Within hybrid DFT (HSE06), HfTi2Cr2N5 (R3m, rhombohedral) (R3m order with 10% unlike pairs) (remark: not the ground state) is found to have a net moment of 0.46 μB/atom.
Mg3HfTi2Ag6 (Cmmm, orthorhombic) was studied in DFT (r2SCAN), where its net moment equals 0.26 μB/atom.
Within hybrid DFT (HSE06), EuZnSbF (P4/nmm, tetragonal) is found to have a net moment of 1.75 μB/atom.
Within DFT (r2SCAN), MnFeCo2Ni4 (Pmm2, orthorhombic) (-3% biaxial strain in the (001) plane) is found to have a net moment of 1.58 μB/atom.
Ti3Pd2PtIn3 (P-62m, hexagonal) (+3.6% uniaxial strain along [0001]) was studied in DFT (r2SCAN), where its net moment equals 0.19 μB/atom.
Within DFT-LDA, MgMnSe2 (P4/mmm, tetragonal) (remark: not the ground state) is found to have a net moment of 1.08 μB/atom.
Within hybrid DFT (HSE06), V4CoSe8 (C2/m, monoclinic) (on the lattice of Ti4CoSe8) is found to have a net moment of 0.54 μB/atom.
Within PBEsol+SOC, TlNiGaF6 (P312, trigonal) is found to have a net moment of 0.22 μB/atom.
Within DFT (PBEsol), Ru2Co8Ni (C2/m, monoclinic) is found to have a net moment of 0.97 μB/atom.
V2AlB2 (Cmmm, orthorhombic) was studied in v2-sregTM, where its net moment equals 0.32 μB/atom.
PuSb (Pm-3m, cubic) was studied in PBEsol+SOC, where its net moment equals 2.51 μB/atom. In experiments on PuSb (Fm-3m), the saturation moment per atom is 0.335 μB (magnetization along the easy [100] axis).
Within DFT (PBEsol), MnPdSb4 (P2/m, monoclinic) (spins parallel) is found to have a net moment of 0.20 μB/atom.